rhombohedral ordered Cd0.25Hg0.75S (R3m) by HSE06 → calculated VBM–CBM gap 0.71 eV
orthorhombic TaSi2 (Cmcm), on the lattice of ZrSi2 by PBEsol → calculated VBM–CBM gap 0.00 eV; vs measured: unstrained TaSi2 (P6422): band gap 0 eV (a metal, no gap)
monoclinic Ti2Nb5 (C2/m), on the lattice of Ti2Mo5 by HSEsol+SOC → calculated VBM–CBM gap 0.00 eV
trigonal ordered PbSe0.5Te0.5 (P3m1) by evGW0@r2SCAN → calculated VBM–CBM gap 1.48 eV; vs measured: PbSe0.5Te0.5 (alloy, Fm-3m): band gap 0.3 eV (300 K, optical gap)
triclinic Ir2RhTe8 (P-1) by r2SCAN → calculated VBM–CBM gap 0.00 eV
ScGeBiTe4, 2D sheet, +3% biaxial strain in its plane by HSEsol → calculated VBM–CBM gap 1.07 eV
SnNS3 (R-3), -1.2% uniaxial strain along [11-20] by HSE06 → calculated VBM–CBM gap 0.00 eV
orthorhombic HfIrNi (Cmcm) by HISS → calculated VBM–CBM gap 0.00 eV
rhombohedral Bi2Se3, -1% uniaxial strain along [11-20] by LDA → calculated VBM–CBM gap 0.38 eV; vs measured: unstrained Bi2Se3 (R-3m): band gap 0.3 eV (298 K)
Pt2NiTi3 (R3m) by HSE06 → calculated VBM–CBM gap 0.00 eV
C4H20B4Cl2N2O6 (P-1), +1.6% uniaxial strain along [010] by HSE06+D3 → calculated VBM–CBM gap 5.40 eV
rhombohedral Sc3GaSe3S3 (R3) by HSE06 → calculated VBM–CBM gap 1.71 eV
orthorhombic YAgAl (Imm2) by HSE06 → calculated VBM–CBM gap 0.00 eV
orthorhombic MgCrMn2B4 (Pmmm) by HISS → calculated VBM–CBM gap 0.00 eV
InS (Pnnm), +1.12% shear strain between [010] and [100] by r2SCANh → calculated VBM–CBM gap 2.30 eV; vs measured: unstrained InS (Pnnm): band gap 1.9 eV (single crystal, 300 K, optical measurements)
hexagonal Nb2Cu (P63/mmc) by optPBE-vdW → calculated VBM–CBM gap 0.00 eV
Y2GaAl (P4/mmm) by HSE06 → calculated VBM–CBM gap 0.00 eV
UTcC2 (Pnma), +1.5% shear strain between [001] and [100] by optB86b-vdW → calculated VBM–CBM gap 0.00 eV
monoclinic CdGa4P4Se (Cm) by LDA → calculated VBM–CBM gap 1.11 eV
tetragonal Al4GaN4As (I-4m2), -1.5% uniaxial strain along [001] by HSE06 → calculated VBM–CBM gap 0.00 eV
hexagonal LaYNi4Ga2 (P-6m2), +1.2% biaxial strain in the (0001) plane by TPSS → calculated VBM–CBM gap 0.00 eV
InAl2As3 (Imm2) by HSE06@PBE → calculated VBM–CBM gap 1.79 eV
L12 FePd3, spins alternating (001) planes by MS1 → calculated VBM–CBM gap 0.00 eV; vs measured: FePd3 (Pm-3m): band gap 0 eV (a metal, no gap)
tetragonal BeCN2 (I-42d), -0.75% biaxial strain in the (001) plane by r2SCAN → calculated VBM–CBM gap 4.82 eV